{"formula": "K2ZrF6", "sg": "C2/c", "xc": "r²SCAN", "atomic volume [Å3/atom]": 14.4, "expt.": "volume 14.49 Å³/atom (295 K, diffraction)"}